Calculated properties

Ga2AsSb [P3m1], (11-20) surface, 8.4 Å film; r²SCAN; surface energy 0.47 J m⁻²
WMoSe4 [Pmma], sheet, 1 layer; HSE06@PBE; calculated lowest direct bandgap 2.064 eV; vs expt.: bulk WMoSe4 (alloy, P63/mmc): smallest direct gap = 1.6 eV (80 K, reflectance)
Ta2NbC3 [P-3m1], tungsten-on-niobium substitution, substitution level 1/4; LDA; average DOS within approximately ±0.4 eV of the Fermi level 0.325 states/eV per atom
InGa3Al2As6 [Cm]; SevenNet-0 (machine-learned potential); enthalpy of formation -0.37 eV atom⁻¹
ordered Si0.5Sn0.5 [Pmma], (100) face, 16.6 Å slab, dangling bonds saturated with H; GGA-PBE; VBM depth below vacuum 4.39 eV
NbMoAl10 [R-3], zinc-on-aluminum substitution (next to 9 Al and 3 Nb), 10% Zn substitution; SCAN; average DOS within approximately ±0.4 eV of the Fermi level 0.368 states/eV per atom
MnFe3 [Cmmm]; GGA-PBEsol (remark: without LO-TO splitting); highest Γ-point phonon frequency 334 cm-1
CuSe [Pmmn], 2D sheet, 2 ML; PBE+D3; average DOS within approximately ±0.2 eV of the Fermi level 0.424 states/eV per atom
Co7Cu3 [Amm2], nickel-on-cobalt substitution (site 6 of 7), 7.14% Ni substitution; GGA-PBE; average DOS within approximately ±0.4 eV of the Fermi level 0.891 states/eV per atom; spin polarisation near the Fermi level -60.94 %; total magnetic moment per cell 21.4 Bohr magnetons; maximum spin magnetic moment on a single atom 1.629 Bohr magnetons
ZnS [Imm2], under +0.75% of biaxial strain in the (110) plane; GGA-PBEsol; lattice parameter along the a axis 3.768 Å; lattice constant b 3.818 Å; c-axis lattice parameter 5.399 Å
MnZn [Pm-3m], (110) face, d_slab = 6.2 Å; GGA-PBEsol; work function φ 4.75 eV
chalcopyrite CuAlS2, (110) face, d_slab = 7.5 Å; LDA; surface energy 0.76 J m⁻²
Pb2SSe [P4/mmm], (110) surface, 12.2 Å film; r²SCAN (remark: doubtful: it includes the strain energy of another functional's geometry); surface energy 0.21 J m⁻²
ordered Al0.125Ga0.875Te0.25Se0.25S0.5, 2D sheet; GGA-PBE; enthalpy of formation -0.56 eV atom⁻¹
ordered AlTe0.5Se0.5 [R3m], neutral tellurium vacancy, 28-atom host supercell; HSE06@PBE; calculated largest E_g near the Fermi energy 1.320 eV; calculated occupied-unoccupied gap 1.320 eV
Ti2CrN3 [Immm]; r²SCAN; total magnetic moment per atom 0.34 μB per atom
cubic GaN, (110) face, d_slab = 11.3 Å; PBE0@PBE; EA 3.71 eV; vs expt.: GaN (wurtzite, P63mc): electron affinity = 4.1 eV (298 K)
CaB6 [Pm-3m], (110) face, d_slab = 14.7 Å; r²SCAN; average nearest-neighbour interatomic distance 1.857 Å; z_max − z_min of the slab's atomic positions 13.41 Å; separation of the closest pair of atoms 1.637 Å
baddeleyite TiO2, (001) face, d_slab = 7.5 Å; WC; EA 4.77 eV; vs expt.: TiO2 (rutile, P42/mnm): electron affinity = 4 eV (single crystal, derived from Au barrier height, assuming effective mass 9 m0, Au Schottky barrier)
ordered Zn0.6Cd0.4S0.6Se0.4 [Cm]; GGA-PBE; enthalpy of formation -0.71 eV atom⁻¹
SrNi2As2 [I4/mmm]; RPBE; average DOS within approximately ±0.2 eV of the Fermi level 0.542 states/eV per atom
In3P2As [P-3m1]; LDA (remark: doubtful: it includes the strain energy of another functional's geometry); enthalpy of formation -0.04 eV atom⁻¹
ordered Ta0.5Nb0.5P [Pc]; GGA-PBE; v_t (polycrystal) 3.688 km/s; Debye temperature Θ_D from the average sound velocity 484.2 K
orthorhombic ZnGeN2 [Pna21], (010) surface, 16.0 Å film; GGA-PBEsol; average nearest-neighbour interatomic distance 1.878 Å; z_max − z_min of the slab's atomic positions 14.79 Å; separation of the closest pair of atoms 1.760 Å
CdPtF6 [R-3], neutral cadmium vacancy, 32-atom host supercell, chemical potentials taken from the elemental phases; SevenNet-0+D3(BJ) (machine-learned potential); E_form 5.75 eV
ordered YbSe0.25S0.75 [Pm-3m]; r2SCAN+rVV10 (remark: doubtful: it includes the strain energy of another functional's geometry); enthalpy of formation -2.66 eV atom⁻¹
cubic SrTiO3, vanadium-on-titanium substitution, substitution level 1/8; GGA-PBEsol (remark: doubtful); total magnetic moment per cell 0.333 Bohr magnetons; maximum spin magnetic moment on a single atom 0.266 Bohr magnetons
Si2C [Fd-3m], (001) surface, 4.0 Å film; r²SCAN (remark: doubtful); average DOS within approximately ±0.2 eV of the Fermi level 0.313 states/eV per atom
ScAlN2 [P4/mmm], (110) surface, 10.7 Å film; r²SCAN; VBM depth below vacuum 3.76 eV
HfMoN2 [P-6m2], (11-20) surface, 6.0 Å film; GGA-PBEsol; surface energy 1.89 J m⁻²
wurtzite InSb; HSEsol; calculated bandgap energy 0.00 eV; vs expt.: InSb (cubic, F-43m): band gap = 0.18 eV (300 K)
LiGaCl4 [C2/m], 2D sheet, 3 ML; LDA; VBM depth below vacuum 7.93 eV